1. NiAs-type palladium monotelluride: r²SCAN resistivity at 300 K 29.3 μΩ cm [experiment: resistivity = 61.7 μΩ cm (NiAs-type hexagonal, single crystal, 300 K, four-probe resistivity)]
2. MgCoO2 (P3m1): r²SCAN bulk modulus 144 GPa
3. silver tantalate (R-3c): r2SCAN+rVV10 magnetic moment 0.00 μB/atom
4. orthorhombic cesium perrhenate: r2SCAN+rVV10 calculated band gap 4.87 eV
5. sillenite-type bismuth silicon oxide: r2SCANh, of the electrons alone, at long wavelengths birefringence 0.000, refractive index 2.310 [experiment: refractive index = 2.54]
6. silver chromium thiophosphate (R3): r²SCAN formation energy -0.47 eV/atom
7. KMoAs (P63/m): r²SCAN bulk modulus 26 GPa
8. Ta2ZnAl5 (P4/mmm), (101) surface: r²SCAN surface energy 2.07 J/m2